Computed values

TiNbV2N4 (space group P4/mmm), -2% biaxial strain in the (110) plane | DFT (PBEsol) | average volume per atom 9 Å3/atom
monoclinic In3TiSn2O6 (space group C2/m), C2/m atomic arrangement with 56% mixed pairs | MACE-MPA-0 (machine-learned potential) | average volume per atom 16 Å3/atom
Ni3AuS (space group Pm-3m) | r2SCAN meta-GGA | average volume per atom 14 Å3/atom
monoclinic WN (space group C2/m) | DFT (PBEsol) | average volume per atom 11 Å3/atom; vs experimental value: WN (P-6m2): volume 10.23 Å³/atom (diffraction)
tetragonal HfTi4C4P (space group I4/mmm) | DFT (PBEsol) | average volume per atom 12 Å3/atom
HfTa2Mn3 (space group I4/mmm), I4/mmm order with 67% unlike pairs | MACE-MPA-0 (machine-learned potential) | average volume per atom 15 Å3/atom
cubic NbAg7 (space group Fm-3m) | PET-OMat-S (machine-learned potential) | average volume per atom 18 Å3/atom
orthorhombic TiMoAs2 (space group Pmc21) | SOGGA | average volume per atom 16 Å3/atom
hexagonal Ti2AlRuN4 (space group P-6m2) | r2SCAN+D3(BJ)-ATM | average volume per atom 10 Å3/atom
orthorhombic VNi (space group Pmma) | r2SCAN meta-GGA | average volume per atom 12 Å3/atom
tetragonal TiPt8 (space group I4/mmm) | PET-OMat-S (machine-learned potential) | average volume per atom 15 Å3/atom; vs experimental value: volume 14.96 Å³/atom (diffraction)
hexagonal CaNi3Si2 (space group P6/mmm), ε_biax = -1% in the (10-10) plane | DFT (PBEsol) | average volume per atom 14 Å3/atom
monoclinic Ti12FeCo3 (space group C2/m), ε_biax = -2% in the (001) plane | r2SCAN meta-GGA | average volume per atom 15 Å3/atom
AgAl2Te4 (space group P-42m) | r2SCAN meta-GGA | average volume per atom 32 Å3/atom
tetragonal CuAl3P2S2 (space group P-4m2) | r2SCAN meta-GGA | average volume per atom 19 Å3/atom
orthorhombic Ca2SnO4 (space group Pbam), ε_biax = +3% in the (100) plane | PET-MAD-S 1.6 (machine-learned potential) | average volume per atom 14 Å3/atom; vs experimental value: unstrained Ca2SnO4 (Pbam): volume 13.02 Å³/atom (diffraction)
triclinic Sn4SiCGe4 (space group P1), at a pressure of 2 GPa | PET-OMat-S+D3(BJ) (machine-learned potential) | average volume per atom 23 Å3/atom
monoclinic C4Se6 (space group P21/c) | rVV10 | average volume per atom 22 Å3/atom
YRu4Si6 (space group I-42m), -1.5% uniaxial strain along [110] | r2SCAN meta-GGA | average volume per atom 16 Å3/atom
cubic TiCo (space group Pm-3m), ε_biax = +2% in the (110) plane | BEEF-vdW | average volume per atom 14 Å3/atom
MgZnNa4Si2Se8 (space group Amm2), at 2 GPa | MACE-MPA-0 (machine-learned potential) | average volume per atom 26 Å3/atom
orthorhombic KInS2 (space group Pna21) | r2SCAN meta-GGA | average volume per atom 29 Å3/atom; vs experimental value: KInS2 (C2/c): volume 27.91 Å³/atom (diffraction)
trigonal Ta2WMoN4 (space group P3m1), at a pressure of 4 GPa | DFT (PBEsol) | average volume per atom 10 Å3/atom
CaIr2In2 (space group I4/mmm), +2% uniaxial strain along [001] | SevenNet-0 (machine-learned potential) | average volume per atom 22 Å3/atom